Computed values

## TlSe-type In₀.₅Ga₀.₅Te
HSE06 hybrid DFT results
theoretical maximum bandgap in the neighbourhood of the Fermi energy: 0.237 eV
theoretical highest occupied to lowest unoccupied eigenvalue gap: 0.237 eV

## RuLaBa₂O₆ (space group P1̄, no. 2), Si replacing Ru, 1 of 4 replaced
PBE0 results
remark: not the ground state
theoretical maximum bandgap in the neighbourhood of the Fermi energy: 1.207 eV
M_tot per cell: 8 μ_B
highest spin magnetic moment among all atomic sites: 1.863 μ_B

## GaB₂P₃ (space group Cm, no. 8), As replacing P (site 2 of 6), 1 of 12 replaced
r2SCAN+D3(BJ) results
theoretical maximum bandgap in the neighbourhood of the Fermi energy: 0.503 eV
theoretical highest occupied to lowest unoccupied eigenvalue gap: 0.503 eV

## In4Al2P3As3 (space group Pmm2)
r2SCAN+D3(BJ) results
theoretical maximum bandgap in the neighbourhood of the Fermi energy: 1.216 eV
theoretical highest occupied to lowest unoccupied eigenvalue gap: 1.216 eV

## In2PbBr6 (space group R3)
HSE06 hybrid DFT results
theoretical maximum bandgap in the neighbourhood of the Fermi energy: 2.989 eV
theoretical highest occupied to lowest unoccupied eigenvalue gap: 2.989 eV

## ordered Mg₀.₂₅Cd₀.₂₅Hg₀.₅Te (space group P4̄2m, no. 111), In replacing Cd, 1 of 4 replaced
HLE16 results
theoretical maximum bandgap in the neighbourhood of the Fermi energy: 0.809 eV
theoretical highest occupied to lowest unoccupied eigenvalue gap: 0.000 eV

## MgTa2O6 (space group P42/mnm), S substituting for O (site 2 of 2), 1 in 24
HSE06 hybrid DFT results
theoretical maximum bandgap in the neighbourhood of the Fermi energy: 3.151 eV
theoretical highest occupied to lowest unoccupied eigenvalue gap: 3.151 eV
experiment: MgTa2O6 (P42/mnm): optical gap = 4.28 eV (at an unstated temperature, from the absorption edge in transmission, on a single crystal)

## ordered Mg₀.₂₅Cd₀.₂₅Zn₀.₅O (space group P4̄2m, no. 111), Al replacing Mg, 1 of 4 replaced
HSE06 hybrid DFT results
theoretical maximum bandgap in the neighbourhood of the Fermi energy: 2.161 eV
theoretical highest occupied to lowest unoccupied eigenvalue gap: 0.000 eV

## SnHf₂S₄Se₂ (space group P3m1, no. 156)
HSE06+D3(BJ) results
theoretical maximum bandgap in the neighbourhood of the Fermi energy: 1.300 eV
theoretical highest occupied to lowest unoccupied eigenvalue gap: 1.300 eV

## Zn₂MgO₃ (space group Cc, no. 9)
HSE06 hybrid DFT results
theoretical maximum bandgap in the neighbourhood of the Fermi energy: 3.236 eV
theoretical highest occupied to lowest unoccupied eigenvalue gap: 3.236 eV
experiment: Zn2MgO3 (alloy, P63mc): band gap = 3.99 eV (film, optical transmission)

## PbK₂SSe (space group P1̄, no. 2)
HSE12s results
theoretical maximum bandgap in the neighbourhood of the Fermi energy: 1.689 eV
theoretical highest occupied to lowest unoccupied eigenvalue gap: 1.689 eV

## ScLiSi₂O₆ (space group C2/c, no. 15), P replacing O (4-fold site), 1 of 24 replaced
HSE06 hybrid DFT results
theoretical maximum bandgap in the neighbourhood of the Fermi energy: 2.274 eV
theoretical highest occupied to lowest unoccupied eigenvalue gap: 2.021 eV
M_tot per cell: 1 μ_B
highest spin magnetic moment among all atomic sites: 0.382 μ_B

## K₂SiP₂ (space group Ibam, no. 72), Na replacing K, 1 of 12 replaced
HSE06 hybrid DFT results
theoretical maximum bandgap in the neighbourhood of the Fermi energy: 1.929 eV
theoretical highest occupied to lowest unoccupied eigenvalue gap: 1.929 eV

## CuYF₆ (space group R3̄, no. 148), neutral O interstitial, 32-atom host supercell
DD-PBE0 results
remark: doubtful
theoretical maximum bandgap in the neighbourhood of the Fermi energy: 4.215 eV

## ordered BeZnS₀.₅Te₁.₅ (space group P4̄m2, no. 115), neutral vacant Te site (next to 4 Zn), 32-atom host supercell
HSE06 hybrid DFT results
theoretical maximum bandgap in the neighbourhood of the Fermi energy: 1.606 eV
theoretical highest occupied to lowest unoccupied eigenvalue gap: 1.606 eV

## AlNaP₂Se₆, isolated sheet
GW (G0W0@r2SCAN) results
theoretical maximum bandgap in the neighbourhood of the Fermi energy: 4.113 eV
theoretical highest occupied to lowest unoccupied eigenvalue gap: 4.113 eV